Experimentally, BaAl2O4 (P6322) has a volume of 14.88 Å³/atom (diffraction). When BaAl2O4 in P6322 is calculated with r2SCAN meta-GGA, the average volume per atom is 14.9 Å³/atom.

We ran r2SCAN meta-GGA on CsSrAs in P4/nmm and found that its energy relative to competing phases is -78 meV/atom.

When Mg2NiCo2Se5 in P-4m2 is calculated with r2SCAN meta-GGA, the largest atomic magnetic moment is 2.39 Bohr magnetons, the saturation magnetization is 0.00 T, the Fermi-level spin polarization magnitude is 0.0 % and the lowest energy among non-FM spin configurations, referenced to FM is -114 meV per magnetic atom.

In the lab, TlMnCl3 (phase not stated) shows a density of 4.856 g/cm³ (298 K, from lattice constants). When cubic perovskite TlMnCl3 is calculated with r2SCAN+U, the crystallographic density D_x is 4.78 g/cc and the energy relative to competing phases is 15 meV/atom.

We ran r2SCAN meta-GGA on MnAl in Pnma and found that its average volume per atom is 14.0 Å³/atom.

In experiments on CoBr2 (P-3m1), the ordered moment is 2.8 μB (for Co, neutron diffraction). We ran r2SCAN meta-GGA on CdI2-type CoBr2 and found that its largest atomic magnetic moment is 2.59 Bohr magnetons, its saturation magnetization is 0.00 T and its lowest energy among non-FM spin configurations, referenced to FM is -2 meV per magnetic atom.

When Sc2CBr in No. 194 is calculated with r2SCAN meta-GGA, the crystallographic density D_x is 4.37 g/cc, the cohesive energy per atom is 5.36 eV/atom and the DOS at the Fermi level is 0.417 per eV per atom.

When Heusler TiMnCo2 in Fm-3m is calculated with r2SCAN meta-GGA, the magnetization M is 1.25 μB/atom.